Calculated properties

MoIrAgCu (P3m1); MACE-MPA-0 (machine-learned potential); C44 35.56 GPa; Poisson's ratio (Hill) 0.351; polycrystalline longitudinal sound velocity 4.197 km s⁻¹; polycrystalline shear wave velocity 2.010 km s⁻¹; Debye temperature Θ_D from the average sound velocity 271.7 K
Zn2MgSe3 (P3m1); MACE-MPA-0 (machine-learned potential); C44 18.24 GPa
Zn2SSe (P-4m2); Stillinger-Weber (force field); C44 46.00 GPa; Poisson's ratio (Hill) 0.316; polycrystalline longitudinal sound velocity 5.295 km s⁻¹; polycrystalline shear wave velocity 2.746 km s⁻¹; Debye temperature Θ_D from the average sound velocity 329.2 K
InAlCu2Te4 (I-4); PET-OMat-S (machine-learned potential); C44 27.16 GPa; Poisson's ratio (Hill) 0.308; polycrystalline longitudinal sound velocity 3.641 km s⁻¹; polycrystalline shear wave velocity 1.917 km s⁻¹; Debye temperature Θ_D from the average sound velocity 206.4 K
Cd2SeTe (R3m); PET-OMat-S (machine-learned potential); C44 11.71 GPa; Poisson's ratio (Hill) 0.344; polycrystalline longitudinal sound velocity 3.268 km s⁻¹; polycrystalline shear wave velocity 1.595 km s⁻¹; Debye temperature Θ_D from the average sound velocity 166.2 K
TiAl2SrO6 (P4/mmm); MACE-MPA-0 (machine-learned potential); C44 89.60 GPa; Poisson's ratio (Hill) 0.262; polycrystalline longitudinal sound velocity 8.311 km s⁻¹; polycrystalline shear wave velocity 4.724 km s⁻¹; Debye temperature Θ_D from the average sound velocity 722.6 K
GaB2As3 (P3m1); SevenNet-l3i5 (machine-learned potential); C44 36.63 GPa; Poisson's ratio (Hill) 0.285; Vickers hardness (empirical model) 6.154 GPa; polycrystalline longitudinal sound velocity 5.020 km s⁻¹; polycrystalline shear wave velocity 2.751 km s⁻¹; Debye temperature Θ_D from the average sound velocity 360.6 K
Nb2WCN2 (P-6m2); MACE-MPA-0 (machine-learned potential); C44 85.11 GPa; Poisson's ratio (Hill) 0.337; polycrystalline longitudinal sound velocity 6.505 km s⁻¹; polycrystalline shear wave velocity 3.226 km s⁻¹; Debye temperature Θ_D from the average sound velocity 488.7 K
SnGa2Co6Mn3 (P-3m1); MACE-MPA-0 (machine-learned potential); C44 72.62 GPa
PbAl2GaMn2 (P4mm); PET-OMat-S (machine-learned potential); C44 33.01 GPa
LuSiGeTaO8 (I-4m2); SevenNet-0 (machine-learned potential); C44 62.13 GPa; Poisson's ratio (Hill) 0.320; polycrystalline longitudinal sound velocity 6.498 km s⁻¹; polycrystalline shear wave velocity 3.341 km s⁻¹; Debye temperature Θ_D from the average sound velocity 493.5 K
PtCo2Fe2 (R3m); MACE-MPA-0 (machine-learned potential); C44 52.02 GPa; Poisson's ratio (Hill) 0.335; polycrystalline longitudinal sound velocity 4.984 km s⁻¹; polycrystalline shear wave velocity 2.482 km s⁻¹; Debye temperature Θ_D from the average sound velocity 355.1 K
InScO3 (R3c); SevenNet-l3i5 (machine-learned potential); C44 66.21 GPa; Poisson's ratio (Hill) 0.322; polycrystalline longitudinal sound velocity 6.706 km s⁻¹; polycrystalline shear wave velocity 3.433 km s⁻¹; Debye temperature Θ_D from the average sound velocity 492.0 K
Pd2NCl (P-4m2), lattice parameters set to Pt2NCl values; PBEsol; C44 12.74 GPa; Poisson's ratio (Hill) 0.396; polycrystalline longitudinal sound velocity 4.583 km s⁻¹; polycrystalline shear wave velocity 1.900 km s⁻¹; Debye temperature Θ_D from the average sound velocity 259.5 K
NiFe2Mn (P3m1); SevenNet-0 (machine-learned potential); C44 96.32 GPa; Poisson's ratio (Hill) 0.295; polycrystalline longitudinal sound velocity 6.718 km s⁻¹; polycrystalline shear wave velocity 3.620 km s⁻¹; Debye temperature Θ_D from the average sound velocity 545.8 K
Nb2CaBaO6 (P4/mmm); MACE-MPA-0 (machine-learned potential); C44 38.69 GPa
Fe4GeSi3 (R3); PET-OMat-S (machine-learned potential); C44 118.5 GPa
ScInSe3 (P6_3/mmc); PBE; C44 20.86 GPa; Poisson's ratio (Hill) 0.387
TaW (Pm-3m); PBEsol; C44 71.33 GPa; Poisson's ratio (Hill) 0.363; polycrystalline longitudinal sound velocity 4.504 km s⁻¹; polycrystalline shear wave velocity 2.087 km s⁻¹; Debye temperature Θ_D from the average sound velocity 274.8 K
indium nitride; PBE (remark: doubtful); C44 46.29 GPa; Poisson's ratio (Hill) 0.313; Vickers hardness (empirical model) 7.889 GPa; polycrystalline longitudinal sound velocity 5.357 km s⁻¹; polycrystalline shear wave velocity 2.794 km s⁻¹; Debye temperature Θ_D from the average sound velocity 369.5 K; vs observed: nanoindentation hardness 8.8 GPa (295 K, nanoindentation on the basal faces), Debye temperature 660 K (wurtzite, calorimetric, calorimetry); InN (P63mc): C44 55 GPa (film, grazing-incidence inelastic x-ray scattering)
MoW3B8 (P3m1); MACE-MPA-0 (machine-learned potential); C44 167.3 GPa
B2PAs (P-4m2); SevenNet-0 (machine-learned potential); C44 81.82 GPa; Poisson's ratio (Hill) 0.320; Vickers hardness (empirical model) 8.992 GPa; polycrystalline longitudinal sound velocity 7.378 km s⁻¹; polycrystalline shear wave velocity 3.800 km s⁻¹; Debye temperature Θ_D from the average sound velocity 541.0 K
AuCs2SbI6 (P4/mmm); MACE-MPA-0 (machine-learned potential); C44 5.37 GPa; Poisson's ratio (Hill) 0.299; polycrystalline longitudinal sound velocity 2.257 km s⁻¹; polycrystalline shear wave velocity 1.209 km s⁻¹; Debye temperature Θ_D from the average sound velocity 112.7 K
SnCsClBr2 (P4/mmm); MACE-MPA-0+D3(BJ) (machine-learned potential); C44 7.28 GPa